Calculated properties

With LDA, we obtain for cubic perovskite TiBaO3 (-2% biaxial strain parallel to (001)) a volume of 12.0 Å3/atom. In experiments on unstrained TiBaO3 (Pm-3m), the volume is 13.14 Å³/atom (298 K, diffraction).

With GGA-PBEsol, we obtain for SnSb (Pmna) (-3% biaxial strain parallel to (001)) a volume of 26.8 Å3/atom. Measurements on unstrained SnSb (Fm-3m) find a volume of 28.79 Å³/atom (diffraction).